Simulation summary

compound & space group & system & method & remark & result & experiment \\
\hline
YPt3P & P4mm & -2% biaxial strain in the (001) plane & r2SCAN & - & cell length a 3.897 Å; cell length c 5.576 Å; crystal density 13.82 g/cm3; average nearest-neighbour interatomic distance 2.422 Å; shortest Pt nearest-neighbour distance 2.246 Å; distance from platinum to the furthest atom in its first coordination sphere 2.355 Å & - \\
Y3As2Bi & P-3m1 & (0001) in-plane biaxial strain of -0.8% & r2SCAN & - & cell length a 4.174 Å; cell length c 10.55 Å; crystal density 6.523 g/cm3; average nearest-neighbour interatomic distance 2.946 Å; shortest Bi nearest-neighbour distance 3.119 Å; distance from bismuth to the furthest atom in its first coordination sphere 3.119 Å & - \\
monoclinic zinc tungstate & - & - & HSE06 & - & cell length a 4.697 Å; cell parameter along the b axis 5.748 Å; cell length c 4.909 Å; crystal density 7.849 g/cm3; average nearest-neighbour interatomic distance 1.862 Å; conventional unit-cell parameter β 90.79 degrees & a = 4.689 Å (single crystal, 293 K, single-crystal X-ray diffraction, on the paper's own axes), density = 7.872 g/cm³ (wolframite, 298 K, X-ray diffraction) \\
Rb2TeS2 & Cmc21 & (001) in-plane biaxial strain of +3% & r2SCAN & - & cell length a 7.952 Å; cell parameter along the b axis 11.12 Å; cell length c 7.793 Å; crystal density 3.495 g/cm3; average nearest-neighbour interatomic distance 2.836 Å; shortest Rb nearest-neighbour distance 3.447 Å & - \\
Ag2HgGeS2Te2 & C2 & -4.5% uniaxial strain along [010] & r2SCAN & - & cell length a 13.64 Å; cell parameter along the b axis 5.705 Å; cell length c 6.072 Å; crystal density 6.245 g/cm3; average nearest-neighbour interatomic distance 2.458 Å; shortest Te nearest-neighbour distance 2.611 Å & - \\
Y2C electride & R-3m & -1.6% biaxial strain in the (0001) plane & r2SCAN & - & cell length a 3.560 Å; cell length c 18.50 Å; crystal density 4.657 g/cm3; average nearest-neighbour interatomic distance 2.463 Å; shortest C nearest-neighbour distance 2.463 Å; distance from carbon to the furthest atom in its first coordination sphere 2.463 Å & unstrained Y2C (R-3m): a = 3.625, c = 17.964 Å (diffraction) \\
r-BS & R-3m & - & r2SCAN+D3(BJ) & - & cell length a 3.043 Å; average nearest-neighbour interatomic distance 1.820 Å & a = 3.059, c = 20.371 Å (rhombohedral r-BS, hexagonal setting, powder X-ray diffraction) \\
MgCd2Zn2Te5 & Imm2 & - & r2SCAN & - & cell length a 4.481 Å; cell parameter along the b axis 4.486 Å; cell length c 32.02 Å; crystal density 5.251 g/cm3; average nearest-neighbour interatomic distance 2.726 Å & - \\
TaNbMoRh & F-43m & - & r2SCAN & - & cell length a 6.382 Å; crystal density 12.08 g/cm3; average nearest-neighbour interatomic distance 2.764 Å & - \\
Si2CGe & Fmm2 & - & r2SCAN & - & cell length a 3.493 Å; cell parameter along the b axis 8.848 Å; cell length c 8.467 Å; crystal density 3.574 g/cm3; average nearest-neighbour interatomic distance 1.958 Å; mean C–neighbor distance (4 nearest neighbors) 1.991 Å & - \\
MgSi & Pnma & - & r2SCAN & - & cell length a 8.032 Å; cell parameter along the b axis 3.602 Å; cell length c 5.196 Å; crystal density 2.315 g/cm3; average nearest-neighbour interatomic distance 2.538 Å & - \\
Ta2Nb2CN3 & Amm2 & - & r2SCAN & - & cell length a 2.868 Å; cell parameter along the b axis 5.943 Å; cell length c 10.29 Å; crystal density 11.39 g/cm3; average nearest-neighbour interatomic distance 2.229 Å & - \\
ZnSnSb2 (zinc tin antimonide) & I-42d & (110) in-plane biaxial strain of -0.75% & r2SCAN & - & cell length a 6.303 Å; cell length c 12.57 Å; crystal density 5.687 g/cm3; average nearest-neighbour interatomic distance 2.678 Å; shortest Sn nearest-neighbour distance 2.821 Å; distance from tin to the furthest atom in its first coordination sphere 2.829 Å & unstrained ZnSnSb2 (chalcopyrite, I-42d): a = 6.28, c = 12.56 Å, density = 5.752 g/cm³ (X-ray) \\
α-lithium oxide & - & - & PBEsol & - & cell length a 4.575 Å; crystal density 2.072 g/cm3; average nearest-neighbour interatomic distance 1.981 Å; shortest O nearest-neighbour distance 1.981 Å; distance from oxygen to the furthest atom in its first coordination sphere 1.981 Å & a = 4.628 Å (antifluorite), density = 2.013 g/cm³ (given as specific gravity) \\
Ti8PbGe3 & Imm2 & - & r2SCAN & - & cell length a 4.568 Å; cell parameter along the b axis 10.88 Å; cell length c 7.933 Å; crystal density 6.804 g/cm3; average nearest-neighbour interatomic distance 2.631 Å; shortest Ge nearest-neighbour distance 2.558 Å & - \\
AgAl7 & P4/mmm & - & r2SCAN & - & cell length a 4.010 Å; cell length c 8.041 Å; crystal density 3.810 g/cm3; average nearest-neighbour interatomic distance 2.835 Å & - \\
Y2Zn4AlGa3 & C222 & - & r2SCAN & - & cell length a 5.766 Å; cell parameter along the b axis 10.85 Å; cell length c 5.737 Å; crystal density 6.254 g/cm3; average nearest-neighbour interatomic distance 2.585 Å & - \\
SrBi2HfO6 & R3 & - & HSE06 & - & cell length a 6.034 Å; cell length c 15.36 Å; crystal density 8.025 g/cm3; average nearest-neighbour interatomic distance 2.148 Å; shortest O nearest-neighbour distance 2.044 Å; distance from oxygen to the furthest atom in its first coordination sphere 2.523 Å & - \\
GdVO4 (gadolinium vanadate) & P4/nbm & - & PBEsol & - & cell length a 5.479 Å; cell length c 4.736 Å; crystal density 6.357 g/cm3; average nearest-neighbour interatomic distance 1.839 Å; shortest Gd nearest-neighbour distance 2.385 Å; distance from gadolinium to the furthest atom in its first coordination sphere 2.385 Å & GdVO4 (I41/amd): density = 5.47 g/cm³ (single crystal) \\
ordered Mg0.5Cd0.25Zn0.25Te & Cm & [010] axis strained uniaxially by -1.5% & r2SCAN & - & cell length a 16.84 Å; cell parameter along the b axis 4.452 Å; cell length c 7.880 Å; crystal density 4.686 g/cm3; average nearest-neighbour interatomic distance 2.727 Å; shortest Te nearest-neighbour distance 2.671 Å & - \\
AgSbS & C2/m & under an applied pressure of 3 GPa & r2SCAN & - & cell length a 7.218 Å; cell parameter along the b axis 4.369 Å; cell length c 8.600 Å; crystal density 6.411 g/cm3; average nearest-neighbour interatomic distance 2.493 Å; shortest Sb nearest-neighbour distance 2.495 Å & - \\
ordered Ga0.8Al0.2P0.8As0.2 & I-4m2 & - & r2SCAN & - & cell length a 3.891 Å; cell length c 27.46 Å; crystal density 4.030 g/cm3; average nearest-neighbour interatomic distance 2.375 Å & - \\
Ba2AuIn3 & Cm & - & r2SCAN & - & cell length a 11.91 Å; cell parameter along the b axis 5.066 Å; cell length c 8.384 Å; crystal density 7.253 g/cm3; average nearest-neighbour interatomic distance 3.127 Å; conventional unit-cell parameter β 132.4 degrees & - \\
Sn5Si7 & Cm & under an applied pressure of 1.5 GPa & PBEsol & - & cell length a 11.50 Å; cell parameter along the b axis 4.062 Å; cell length c 13.63 Å; crystal density 4.139 g/cm3; average nearest-neighbour interatomic distance 2.440 Å; shortest Si nearest-neighbour distance 2.330 Å & - \\
NaLaVO4 & P4/nmm & - & r2SCAN & not the ground state & cell length a 3.766 Å; cell length c 12.64 Å; crystal density 5.126 g/cm3; average nearest-neighbour interatomic distance 2.044 Å; shortest O nearest-neighbour distance 1.670 Å; distance from oxygen to the furthest atom in its first coordination sphere 2.873 Å & - \\
InGa2PAs2 & Cm & - & r2SCAN & - & cell length a 13.46 Å; cell parameter along the b axis 4.044 Å; cell length c 5.755 Å; crystal density 5.096 g/cm3; average nearest-neighbour interatomic distance 2.433 Å; conventional unit-cell parameter β 115.2 degrees & - \\
CuSi & Immm & - & r2SCAN & - & cell length a 2.508 Å; cell parameter along the b axis 3.646 Å; cell length c 12.10 Å; crystal density 5.503 g/cm3; average nearest-neighbour interatomic distance 2.416 Å; shortest Cu nearest-neighbour distance 2.427 Å & - \\
LiZnP & F-43m & at 9 GPa & r2SCAN & - & cell length a 5.508 Å; crystal density 4.106 g/cm3; average nearest-neighbour interatomic distance 2.385 Å; shortest Li nearest-neighbour distance 2.385 Å; distance from lithium to the furthest atom in its first coordination sphere 2.385 Å; relative volume variation -9.886 % & LiZnP (F-43m) at ambient pressure: a = 5.76 Å \\
Mo2WSe6 & Cm & under an applied pressure of 0.5 GPa & HSE06+D3 & - & cell length a 5.648 Å; cell parameter along the b axis 9.782 Å; cell length c 6.740 Å; crystal density 7.890 g/cm3; average nearest-neighbour interatomic distance 2.506 Å; shortest Se nearest-neighbour distance 2.506 Å & - \\
Cu2CdSnSTe3 & Cm & under an applied pressure of 0.5 GPa & r2SCAN & - & cell length a 8.566 Å; cell parameter along the b axis 8.589 Å; cell length c 7.318 Å; crystal density 5.834 g/cm3; average nearest-neighbour interatomic distance 2.463 Å; shortest Cu nearest-neighbour distance 2.282 Å & - \\
Ba2PtCu & Amm2 & - & PBEsol & - & cell length a 4.521 Å; cell parameter along the b axis 4.448 Å; cell length c 11.55 Å; crystal density 7.623 g/cm3; average nearest-neighbour interatomic distance 2.893 Å & - \\
AlBN2 & R3m & (0001) in-plane biaxial strain of +1% & PBEsol & - & cell length a 2.875 Å; cell length c 13.97 Å; crystal density 3.277 g/cm3; average nearest-neighbour interatomic distance 1.648 Å; shortest B nearest-neighbour distance 1.518 Å; distance from boron to the furthest atom in its first coordination sphere 1.518 Å & - \\